PdAuSnSb in P3m1; DFT (PBEsol); resistivity at 300 K 14.6 μΩ cm
purple gold (AuAl2), under 5 GPa; DFT (PBEsol); resistivity at 300 K 5.4 μΩ cm [observed: AuAl2 (Fm-3m) at ambient pressure: resistivity 8 μΩ cm]
AuGa2 in Fm-3m, under uniaxial strain of +2.4% in the [001] direction, other dimensions fixed; DFT (PBEsol); resistivity at 300 K 10.1 μΩ cm [observed: unstrained AuGa2 (Fm-3m): resistivity 13 μΩ cm (295 K, quoted from Jan et al.)]
Ag in Fm-3m, -1% biaxial strain in the (001) plane; DFT (PBEsol); resistivity at 300 K 1.6 μΩ cm [observed: unstrained Ag (Fm-3m): resistivity 1.6 μΩ cm (300 K)]
rock-salt TiC in Fm-3m, -1.6% biaxial strain in the (001) plane; r2SCAN meta-GGA; resistivity at 300 K 10.8 μΩ cm [observed: unstrained TiC (face-centred cubic, Fm-3m): resistivity 68 μΩ cm (298 K)]
TiW2Al in P4/mmm; r2SCAN meta-GGA; resistivity at 300 K 17.4 μΩ cm
TiAgAl2 in P-6m2; DFT (PBEsol); resistivity at 300 K 23.3 μΩ cm
PdAgSnSb in P3m1; DFT (PBEsol); resistivity at 300 K 14.2 μΩ cm
AlB2-type scandium diboride; r2SCAN meta-GGA; resistivity at 300 K 8.7 μΩ cm [observed: resistivity 55 μΩ cm]
B2 ruthenium aluminide; r2SCAN meta-GGA; resistivity at 300 K 6.9 μΩ cm [observed: resistivity 14.3 μΩ cm (polycrystal, 300 K, van der Pauw)]
molybdenum dihydride (MoH2) in Fm-3m; DFT (PBEsol) (remark: doubtful); resistivity at 300 K 18.3 μΩ cm
γ-molybdenum monocarbide in P-6m2; DFT (PBEsol); resistivity at 300 K 7.6 μΩ cm [observed: MoC (hexagonal): resistivity 50 μΩ cm]
alpha-tantalum hemicarbide, +1% [0001] uniaxial strain; r2SCAN meta-GGA; resistivity at 300 K 14.9 μΩ cm [observed: unstrained Ta2C (P-3m1): resistivity 49 μΩ cm (293 K)]
CoAgAl2 in Fm-3m; DFT (PBEsol); resistivity at 300 K 14.3 μΩ cm
hcp cadmium; DFT (PBEsol); resistivity at 300 K 7.8 μΩ cm [observed: resistivity 6.8 μΩ cm (hcp, 293 K)]
ZrNbSi2 in R-3m; DFT (PBEsol); resistivity at 300 K 53.0 μΩ cm
TaZn2 in Fd-3m; r2SCAN meta-GGA; resistivity at 300 K 18.9 μΩ cm
Ti2RuAl in P4/mmm, on the lattice of Ti2RuCu; DFT (PBEsol); resistivity at 300 K 44.8 μΩ cm
C15 LaRh2 in Fd-3m; DFT (PBEsol); resistivity at 300 K 28.3 μΩ cm
palladium (Pd), +2.4% [001] uniaxial strain; DFT (PBEsol); resistivity at 300 K 8.5 μΩ cm [observed: unstrained Pd (fcc, Fm-3m): resistivity 10.8 μΩ cm (273 K)]
InAuPdCu in P3m1, at the lattice parameters of InAuPdSn; DFT (PBEsol); resistivity at 300 K 16.0 μΩ cm
RuIr in P4/mmm; DFT (PBEsol); resistivity at 300 K 6.0 μΩ cm
hcp osmium, under 1.5 GPa; r2SCAN meta-GGA; resistivity at 300 K 7.2 μΩ cm [observed: Os (P63/mmc) at ambient pressure: resistivity 9.09 μΩ cm (273 K, electrical conductivity)]
CrB-type niobium monoboride, under uniaxial strain of +1% in the [010] direction, other dimensions fixed; DFT (PBEsol); resistivity at 300 K 9.4 μΩ cm [observed: unstrained NbB (CrB type, Cmcm): resistivity 64.5 μΩ cm (ceramic, hot-pressed)]